Calculations on Ag$_{5}$SbS$_{4}$ (Cmc2$_{1}$, orthorhombic) with optB86b-vdW yield a ΔE$_{f}$ of -0.1 eV per atom.
With r²SCAN0, we obtain for ThCr2Si2-type LaPd$_{2}$As$_{2}$ a V/N of 19 Å³ per atom.
With RPBE, we obtain for Y$_{5}$Sn$_{3}$ (P6$_{3}$/mcm, hexagonal) an a-axis lattice constant of 9.052 Å and a c-axis length of 6.650 Å. Experimentally, it has a = 8.902, c = 6.536 Å (precipitate in Ti alloy).
With DFT (LDA), we obtain for Li2WO3(TeO3) (P21/c) an a-axis lattice constant of 5.276 Å, a unit-cell parameter b of 12.720 Å, a c-axis length of 8.332 Å and a lattice parameter β of 125.42 °.
With rev-vdW-DF2, we obtain for MnSiO$_{3}$ clinopyroxene a bulk modulus B$_{0}$ of 83 GPa. In experiments on it, the bulk modulus is 102 GPa (clinopyroxene P21/c).
With r²SCAN+rVV10, we obtain for LiZnP (F-43m, cubic) a V/N of 15 Å³ per atom. As measured, LiZnP (F-43m) has a volume of 16.08 Å³/atom (diffraction).
With rev-vdW-DF2, we obtain for pyrite-type CoSe$_{2}$ a spin magnetic moment μ$_{S}$ on the cobalt atom of 0.09 Bohr magnetons.
Calculations on perovskite RbMnF$_{3}$ with hybrid DFT (HSE06) yield a computed minimum direct energy gap of 5.57 eV.
Calculations on Ba$_{3}$NiSb$_{2}$O$_{9}$ (P6$_{3}$mc, hexagonal) with r²SCAN+D4 yield a computed E$_{gap}$ of 1.2 eV.
With HSE06+D3, we obtain for NbRh$_{3}$ (Pm-3m, cubic) a bulk modulus B$_{0}$ of 319 GPa.
Calculations on NaAsS2 (P21/c) with vdW-DF2 yield a ΔE$_{f}$ of -0.7 eV per atom.
With r²SCAN+D4, we obtain for theta-CuAl$_{2}$ an a-axis lattice constant of 5.973 Å and a c-axis length of 4.784 Å. In experiments on CuAl2 (I4/mcm), a = 6.06 Å (C16).
With r²SCAN+rVV10, we obtain for BaGd$_{2}$ZnO$_{5}$ (Pnma, orthorhombic) an a-axis lattice constant of 12.424 Å, a unit-cell parameter b of 5.749 Å and a c-axis length of 7.114 Å. Experiment gives it a = 12.497, b = 5.776, c = 7.16 Å (diffraction, on the paper's own axes).
Calculations on spinel ZnCr2S4 (Fd-3m) with rVV10 (remark: without LO-TO splitting) yield a highest-frequency Γ mode without LO–TO splitting of 373 1/cm.
With r²SCAN+rVV10, we obtain for Li$_{3}$NiCoMnO$_{6}$ (C2, monoclinic) (remark: with HSE06's ε∞) a highest zone-center phonon frequency with LO-TO splitting of 710 1/cm.
With RPBE, we obtain for CaSiN$_{2}$ (Pbca, orthorhombic) a V/N of 13 Å³ per atom. In experiments on it, the volume is 12.11 Å³/atom (150 K, diffraction).
With r²SCAN+rVV10, we obtain for LuCo$_{3}$ (R-3m, rhombohedral) an a-axis lattice constant of 4.944 Å and a c-axis length of 23.520 Å. Experimentally, it has a = 4.955, c = 24.101 Å (PuNi3 type, X-ray diffraction).
Calculations on wurtzite MgTe (P6$_{3}$mc, hexagonal) with r²SCANh yield an a-axis lattice constant of 4.575 Å and a c-axis length of 7.425 Å. In the lab, MgTe (P63mc) shows a = 4.52, c = 7.33 Å (wurtzite).
Calculations on FeB-type ZrSi with PET-OMATPES (a learned potential that was trained on r²SCAN), at its own relaxed structure and not DFT's yield a ΔE$_{f}$ of -1.0 eV per atom. Measurements on it find a formation enthalpy of -35.3 kcal/mol (B27, 298 K).
Calculations on Mo$_{2}$S$_{3}$ (P2$_{1}$/m, monoclinic) with DFT (PBE) yield an a-axis lattice constant of 6.166 Å, a unit-cell parameter b of 3.202 Å and a c-axis length of 8.678 Å.
Calculations on spinel MnV$_{2}$O$_{4}$ with r²SCAN+D3 (remark: D3 may have made this false) yield a spin magnetic moment μ$_{S}$ on the manganese atom of 3.86 Bohr magnetons and a spin magnetic moment μ$_{S}$ on the vanadium atom of 1.51 Bohr magnetons. In experiments on it, the ordered moment is 4.2 μB (for Mn, roughly, at 5 K, by neutron diffraction, on a powder) and the ordered moment is 1.3 μB (for V, roughly, at 5 K, by neutron diffraction, on a powder).
With DFT (r2SCAN), we obtain for SrCd$_{2}$Sb$_{2}$ (P-3m1, trigonal) a cohesive energy (E$_{c}$) of 2.46 eV per atom.
With revPBE+D3, we obtain for NiPS3 (C2/m) (remark: D3 may have made this false; in its own antiferromagnetic order) a magnetic moment of 0.0 μB/atom.
Calculations on Eu2O2(SO4) (C2/c) with vdW-DF2 yield a V/N of 13 Å³ per atom. As measured, it has a volume of 12.36 Å³/atom (diffraction).